Computed values

[PBEsol] K2BaMnBr6 [P-3m1]: ω_max(Γ) of the simulation cell = 186.7 cm⁻¹, maximum atom-resolved spin moment = 4.468 Bohr magnetons
[rVV10] 2H-tungsten diselenide, shear strain of +4.5% between the [11-20] and [0001] directions (remark: without LO-TO splitting): highest phonon wavenumber at q = 0 (without LO–TO splitting) = 290 cm⁻¹ [experiment: unstrained WSe2 (P63/mmc): highest zone-centre phonon 310 cm⁻¹ (resonant Raman scattering)]
[PBEsol] CsIrTe2 [R-3m], +1.5% uniaxial strain along [0001]: lowest optical-branch frequency at the BZ center (negative for an imaginary mode) = 49.31 cm⁻¹
[PBEsol] ZnHfN2 [I-42d], +2.4% biaxial strain in the (001) plane, other dimensions held (remark: without LO-TO splitting): highest phonon wavenumber at q = 0 (without LO–TO splitting) = 715 cm⁻¹
[optB88-vdW] spinel tin nitride [No. 227]: mean atomic volume = 13.6 A^3/atom
[r²SCAN+D3(BJ)] Ba3S5Si [No. 140]: formation energy = -2.11 eV per atom
[HSE06] FeCo2Pb [Fm-3m], on the lattice of FeCo2Ge (remark: without LO-TO splitting): highest phonon wavenumber at q = 0 (without LO–TO splitting) = 294 cm⁻¹
[PET-OMat-S (machine-learned potential)] AgAuIn2 [No. 164]: formation energy = -0.13 eV per atom
[optB88-vdW] Ag2AlLaMg [No. 119], same cell size and shape as MgLaCu2Al: density of states within about 0.2 eV of the Fermi energy = 0.795 states/eV per atom
[r2SCAN] LaMg2O6Ta [No. 14] (remark: doubtful): hole eff. mass (directional harmonic avg.) = 1.058 m0
[r2SCAN] MgSiO3 (magnesium metasilicate) [No. 12], (001)-plane biaxial strain: +1.6%: lowest optical-branch frequency at the BZ center (negative for an imaginary mode) = 152.3 cm⁻¹, average lattice thermal conductivity at 300 K = 23.64 W/mK, average κL at 300 K (isotopically pure) = 24.07 W/mK [experiment: unstrained MgSiO3 (enstatite, Pbca): thermal conductivity 4.5 W/(m K) (298 K, average of literature measurements, mostly 20-35 C)]
[PET-OMAD-S (machine-learned potential)] zincite (zinc oxide), under biaxial strain of -3% in the (10-10) plane, other dimensions fixed: strain energy = 21.93 meV per atom, mean in-plane stress (negative in compression) = -10.52 GPa
[HSE06] Cd2Hg2S5Zn [No. 160], (0001)-plane biaxial strain: +1.5%: a-axis lattice constant = 4.164 Å, length of lattice vector c = 49.92 Å, ρ_calc = 5.659 g/cm^3, average nearest-neighbor distance ⟨dNN⟩ = 2.504 Å, distance from sulfur to the closest atom in its first coordination shell = 2.344 Å, maximum distance from S to its first-shell neighbors = 2.560 Å
[r2SCAN] MgPb4S5 [No. 166], under an applied pressure of 2 GPa: calculated VBM–CBM gap = 0.45 eV
[PET-OMat-S (machine-learned potential)] O3S3Sc4 [No. 5]: lowest optical-branch frequency at the BZ center (negative for an imaginary mode) = 18.15 cm⁻¹
[r2SCAN] MgZr3 [I4/mmm], -0.75% biaxial strain in the (001) plane: mean atomic volume = 22.3 A^3/atom
[LDA+SOC] SnSi4C [Imm2]: density of states within about 0.2 eV of the Fermi energy = 0.174 states/eV per atom
[rev-vdW-DF2] AuAlS2 [C2/c], -0.75% biaxial strain in the (001) plane: calculated minimum direct band gap = 1.203 eV
[SevenNet-l3i5 (machine-learned potential)] Mg4ZnSe5 [I4/m]: elastic modulus C44 = 36.50 GPa, Poisson's ratio (Voigt–Reuss–Hill average) = 0.287, polycrystalline P-wave velocity = 4.967 km/s, polycrystalline shear wave velocity = 2.712 km/s, θD from the mean sound velocity = 328.4 K
[PET-OMat-S (machine-learned potential)] AlB2GaSb4 [No. 25], (001)-plane biaxial strain: +2% (remark: without LO-TO splitting): highest phonon wavenumber at q = 0 (without LO–TO splitting) = 487 cm⁻¹
[PET-OMAD-S (machine-learned potential)] LaP4Sn3 [No. 221]: mean atomic volume = 23.0 A^3/atom
[PBEsol] Sr4GeTeI2 [P2/m], +1.5% uniaxial strain along [100]: strain energy = 0.976 meV per atom, stress along the uniaxial loading direction (positive for tension) = 0.562 GPa
[PET-OMat-S (machine-learned potential)] Ba3O2P2Se6 [No. 164]: mean atomic volume = 29.0 A^3/atom
[LDA] GeS2 (germanium disulfide) [No. 14]: lowest optical-branch frequency at the BZ center (negative for an imaginary mode) = 66.56 cm⁻¹